Simulation summary

formula; symmetry; case; method; remark; result; expt.
Sc5Ge3; P63/mcm, No. 193; -; optB88-vdW; -; volume 20.0 Å^3/atom; -
pyrite-type MnTe2; Pa-3; -; HSEsol; -; calculated E_gap 0.53 eV; -
RbBiGeS4; P21/c; -; MS2; -; volume 27.6 Å^3/atom; volume = 27.41 Å³/atom (153 K, diffraction)
NiAs-type PtSn; -; -; vdW-DF2; -; "unit cell dimension a 4.339 Å; unit-cell parameter c 5.720 Å"; a = 4.1, c = 5.43 Å (NiAs type)
α-TiPt; -; -; PET-OMat (a learned potential that was trained on PBE), at its own relaxed structure and not DFT's; -; formation enthalpy -0.94 eV per atom; -
TlCl; Pm-3m; on the r2SCAN+rVV10 structure; r2SCANh; -; calculated smallest direct gap 2.92 eV; smallest direct gap = 3.42 eV
tetragonal zircon BiVO4; I41/amd; -; r2SCAN+D4; -; calculated E_gap 2.83 eV; -
Cs2MgGe3Se8; P212121; on the r2SCAN+rVV10 structure; r2SCAN0; -; calculated smallest direct gap 3.36 eV; band gap = 2.04 eV (orthorhombic)
stannite-type Cu2CoSnS4; -; -; rev-vdW-DF2; -; formation enthalpy -0.36 eV per atom; -
MnGa4; Im-3m, No. 229; -; vdW-DF2; in its own antiferromagnetic order; net spin moment 0.00 Bohr magnetons per atom; -
russellite Bi2WO6; -; r2SCAN-optimized structure; QSGW; -; calculated smallest direct gap 4.43 eV; -
CsCl-type LuPd; -; -; RPBE; -; net spin moment 0.00 Bohr magnetons per atom; -
fcc Pd; -; -; r2SCAN+rVV10; -; "longitudinal sound velocity 4.83 km/s; transverse speed of sound 2.28 km/s; θ_Debye 309 K"; longitudinal speed of sound = 4.68 km/s (polycrystal), transverse speed of sound = 1900 m/s (fcc), Debye temperature = 275 K (fcc, calorimetric, approximate)
Ni3Si; Pm-3m; -; r2SCAN; -; unit cell dimension a 3.464 Å; a = 3.5 Å (L1_2)
CsCl-type CsAu; -; r2SCAN-optimized structure; HSE06; -; calculated E_gap 1.17 eV; optical gap = 2.6 eV (CsCl type, 298 K)
clinopyroxene LiCrGe2O6; P21/c, No. 14; -; r2SCAN+U; -; B0 110 GPa; -